Simulation summary

| Crystal | Space group | System | Functional | Remark | Bulk modulus [GPa] | experiment |
|---|---|---|---|---|---|---|
| Al6TeO12 | R-3 | - | SevenNet-l3i5 (machine-learned potential) | - | 199 | - |
| BrClO2Pb2Zn | No. 8 | - | LDA | - | 45 | - |
| SrMg3Ge2 | Pn-3m | - | r2SCAN | - | 43 | - |
| Pt5Sn | C2/m | - | PBEsol | - | 247 | - |
| AuInSc | No. 216 | - | PET-OMAD-S (machine-learned potential) | - | 89 | - |
| AlNbPd2 | No. 123 | - | MACE-MPA-0 (machine-learned potential) | - | 169 | - |
| VZrSnSe6 | R3 | - | rVV10 | - | 34 | - |
| ordered Cd0.4Hg0.4Zn0.2S | No. 160 | - | PET-OMat-S (machine-learned potential) | - | 53 | - |
| Rh4Ta3V | No. 139 | - | PET-OMat-S (machine-learned potential) | - | 221 | - |
| OSr | No. 194 | started as wurtzite | LDA | - | 84 | OSr (Fm-3m): bulk modulus = 91 GPa (powder, high-pressure X-ray diffraction) |
| C6CrNb2TaV2 | No. 5 | - | MACE-MPA-0 (machine-learned potential) | not the ground state | 284 | - |
| In3As2S | P-3m1 | - | r2SCAN | - | 72 | - |
| Cl3FK2V | No. 71 | - | PBEsol | not the ground state | 33 | - |
| BiBr4S4Sb3 | No. 1 | - | HSE06+D3(BJ) | - | 26 | - |
| CdCs2O2 | No. 139 | - | MACE-MPA-0 (machine-learned potential) | - | 17 | - |
| Hf2N4VZr | No. 47 | - | SevenNet-l3i5 (machine-learned potential) | - | 250 | - |
| Al4NP2Sb | P-4m2 | - | SevenNet-l3i5 (machine-learned potential) | - | 78 | - |
| Mg2Cd4SeSTe4 | Cm | - | MACE-MPA-0 (machine-learned potential) | - | 37 | - |
| MoSi2Ta3 | No. 42 | - | MACE-MPA-0 (machine-learned potential) | - | 258 | - |
| Al2GaN6Sc3 | No. 164 | - | PBEsol | - | 229 | - |
| BaBS3 | P1 | - | PBEsol | - | 28 | - |
| ordered Ga0.2Al0.8N | No. 44 | - | PET-OMat-S+D3(BJ) (machine-learned potential) | - | 195 | - |
| ScZrPSe | R3m | - | PBEsol | - | 109 | - |
| SrCaCl2 | R-3m | - | LDA | - | 32 | - |